## trigonal VMo2Si3C6 (P3m1, trigonal)
PET-MAD-S 1.6 (machine-learned potential) results
E_f: 0.08 eV atom⁻¹

## zinc-blende HgSe (F-43m, cubic)
DFT (LDA) results
mean atomic volume: 28.0 Å³ per atom
measured: volume 28.07 Å³/atom (diffraction)

## tetragonal Y6Ga2CN (P4/mmm, tetragonal), (2+2) SL
MVS results
computed energy band gap: 0.00 eV

## orthorhombic BaSrMgZnN (Pmmm, orthorhombic), (1+1) SL
PET-MAD-S 1.6 (machine-learned potential) results
Debye temperature from elastic wave velocities: 282.6 K

## In2O, two-dimensional crystal
r²SCAN+D3(BJ) results
remark: doubtful
work function: 4.16 eV

## rhombohedral NbS2 (R-3m, rhombohedral)
mBEEF results
density of states N(E) averaged over approximately E_F ± 0.4 eV: 0.518 states/eV per atom

## Mg2Ag2AsP (P4mm), 3 + 3 superlattice
DFT-PBEsol results
E_f: -0.30 eV atom⁻¹

## orthorhombic Hf2Zr2RuRh3 (Amm2, orthorhombic), (1+1) SL
r²SCAN+D3(BJ) results
density of states N(E) averaged over approximately E_F ± 0.4 eV: 0.426 states/eV per atom

## triclinic Zr2Ta2Pt4SiGe3 (P1, triclinic), (2+2) SL
PET-OMAD-S (machine-learned potential) results
mean atomic volume: 16.0 Å³ per atom

## Pd6AlIn (Fm-3m), 1 + 1 superlattice
DFT-PBEsol results
E_f: -0.52 eV atom⁻¹

## monoclinic HfZrNb4N2 (P21/m, monoclinic), (2+2) SL
DFT-r2SCAN results
E_f: -0.92 eV atom⁻¹

## monoclinic MoTaO4 (P2/m, monoclinic)
DFT (LDA) results
magnetization M: 0.48 Bohr magnetons per atom